Compound; Symmetry; System; experiment; Method; Remark; Result
orthorhombic C2FeMn5; Pmn21, no. 31; pressurized to 2 GPa; -; LAK; -; DOS within ~0.4 eV of E_F 1.089 states/eV per atom
tetragonal CoCu2Sc3; P4/mmm, no. 123; -; -; TPSS; -; net magnetic moment μ 0.00 μ_B/atom
Pt4Ag3Sn; I4/mmm; +1.2% biaxial strain in the (110) plane; -; PET-OMAD-S (machine-learned potential); -; "strain energy 3.122 meV per atom; mean in-plane normal stress in the tension-positive convention 2.586 GPa"
hexagonal Bi2O9Si3; P63/m, no. 176; pressurized to 8 GPa; -; DFT (r2SCAN); -; electron effective mass m* 1.08 m_0
trigonal Ga7Nb10; P-31m, no. 162; -; -; DFT (r2SCAN); -; "second-order elastic constant C33 311.1 GPa; second-order elastic constant C44 81.63 GPa; ν_H 0.265; longitudinal acoustic velocity (polycrystalline average) 6.021 km s⁻¹; polycrystalline transverse sound velocity 3.406 km s⁻¹; Debye temperature from elastic wave velocities 439.8 K"
Ce2Co2PbGeH2; P4mm; -; -; SevenNet-l3i5 (machine-learned potential); without LO-TO splitting; highest Γ-point phonon frequency 906 1/cm
rhombohedral O6ScY3; R-3, no. 148; +3% uniaxial strain parallel to [0001]; -; HSE06+BSE; -; n at 589 nm including e–h interaction 2.059
tetragonal FNdS; P4/nmm, no. 129; -; volume 17.88 Å³/atom (diffraction); DFT (r2SCAN); -; cell volume per atom 17.8 Å^3/atom
TiSTe; P3m1; -; -; TASK; -; DOS within ~0.2 eV of E_F 0.325 states/eV per atom
TiSnN2H2; P4mm; -; -; DFT-LDA; -; formation energy -0.12 eV atom⁻¹
cubic FNSiSnZn6; F-43m, no. 216; -; -; DFT-LDA; doubtful; DOS within ~0.2 eV of E_F 0.315 states/eV per atom
triclinic AuLu2O6Sc; P-1, no. 2; -; -; mBJ; -; hole conductivity effective mass (directional harmonic mean) 2.132 m_0